Calculated properties

[r²SCAN+D3(BJ)+SOC] Hf-Pd-Au compound Hf₂PdAu₃ (P4mm, #99): formation energy = -0.8 eV per atom
[HSE06] AlCu (P6/mmm), +2.4% uniaxial strain along [1-100]: lowest optical phonon at the zone centre (negative if imaginary) = 74.23 cm⁻¹
[optB88-vdW] MoO₂I₂ (C2/c, #15): computed band gap = 0.0 eV
[PBEsol] Ti-Ag compound Ti₃Ag (Pm3̄n, #223): volume = 16 Å³ per atom [expt.: Ti3Ag (P4/mmm): volume 17.31 Å³/atom (diffraction)]
[r2SCAN] In₄GaAs₂Bi₃ (R3m, #160): formation energy = -0.1 eV per atom
[HISS] Sr₂Ru₂NiIrAs₄ (C222, #21), biaxial ε_∥ = -3.6%, (010) plane: computed band gap = 0.0 eV
[r2SCAN] ordered In₀.₂Ga₀.₈P (R3m, #160), uniaxial [0001] strain of +1%: computed smallest direct gap = 1.520 eV
[PBEsol] Ba-Pt-Cu compound BaPtCu (P6̄m2, #187): formation energy = -0.4 eV per atom
[LAK] NbO (Pm-3m), +1% uniaxial strain along [111]: volume = 13 Å³ per atom [expt.: unstrained NbO (Pm-3m): volume 12.44 Å³/atom (diffraction)]
[HSE12] Ba3PtAu2As3 (R32): density of states within about 0.4 eV of the Fermi level = 0.162 states/eV per atom, shear modulus (Hill average) = 32.39 GPa, Young's modulus (Hill average) = 82.71 GPa, highest zone-centre vibration of the computed cell = 204.8 cm⁻¹, energy of mixing from BaAuAs and BaPtAs in the P-6m2 structure = -7.314 meV/atom, Poisson's ratio (Hill average) = 0.277
[GFN1-xTB (tight binding)] titanium selenide (TiSe₃) (P2₁/m, #11) (remark: doubtful): volume = 19 Å³ per atom
[r2SCAN] Mg-Sc-Cu compound MgScCu₂ (P4/mmm, #123): resistivity from phonons at 300 K (in the basal plane) = 13.25 μΩ cm, resistivity from phonons at 300 K (along c) = 10.96 μΩ cm, electron-phonon coupling constant λ = 0.380, electrons' mean free path at 300 K = 7.934 nm